Calculated properties

Crystal & Space group & Theory & Theoretical energy band gap [eV] & experiment \\
\hline
MgScN & P4/nmm & r²SCAN+rVV10 & 0.00 & - \\
vanadium molybdenum oxide (V2MoO5) & P2/c, No. 13 & r²SCAN+U & 0.24 & - \\
ruthenium tantalum oxide (RuTaO5) & Pbam, No. 55 & HSE06 & 1.55 & - \\
strontium aluminum iridium sulfide (Sr2AlIrS5) & Pnma, No. 62 & r2SCAN & 0.58 & - \\
Sc2Mo3Mn4Ga3C6 & P-62m, No. 189 & r2SCAN & 0.00 & - \\
cesium indium oxide (CsInO2) & R-3m, No. 166 & HSE06 & 3.61 & - \\
Mg2Ge2O4(O2) & Pmma, No. 51 & DD-RSH-CAM with spin-orbit coupling & 5.84 & Mg2Ge2O4(O2) (Pbca): optical gap = 5.68 eV (polycrystal, 295 K, diffuse reflectance) \\
lithium magnesium iridium hydride (LiMgIrH6) & P-43m, No. 215 & HSE06 & 4.57 & - \\
ZnTe & P42/mnm & HSE06 & 2.41 & ZnTe (sphalerite, F-43m): band gap = 2.25 eV (at Γ) \\
ordered Cs1.5Li0.5Sr3Si8 & I-42d, No. 122 & HSE06 & 1.75 & - \\
copper cadmium gold sulfide (CuCd2AuS4) & Cmmm, No. 65 & r2SCAN & 0.00 & - \\
CdAl2SnAs4 & I-4 & HSE06 & 1.21 & - \\
Sc3ZrGeAs3 & Pm-3m, No. 221 & r2SCAN & 0.00 & - \\
TlAuO2 & Cmcm & HSE06 & 2.13 & - \\
calcium silicide (Ca2Si) & P-62m, No. 189 & HSE06 & 0.38 & Ca2Si (Pnma): band gap = 0.9 eV (298 K) \\
sodium thorium tantalum oxide (NaThTaO5) & P4/nmm, No. 129 & r²SCANh & 5.86 & - \\
CeSiC2 & I-42d, No. 122 & HSE06 & 0.48 & - \\
α-NbO2 & I4_1/a, No. 88 & r2SCAN & 0.71 & band gap = 0.88 eV \\
strontium scandium oxide (Sr2Sc2O5) & C2/m, No. 12 & DD-r²SCANH with spin-orbit coupling & 6.47 & - \\
niobium copper boride (Nb2Cu2B) & P4/mbm, No. 127 & r2SCAN & 0.00 & - \\
palladium indium silicide (Pd3InSi4) & P2_1/m, No. 11 & r2SCAN & 0.00 & - \\
CrWO4 & I41md & r²SCAN+U & 1.31 & - \\
barium hafnium tungsten oxide (BaHfWO6) & P-1, No. 2 & r2SCAN & 4.17 & - \\
potassium lithium tantalum oxide (K2LiTa3O9) & Cmmm, No. 65 & HSE06 & 3.63 & - \\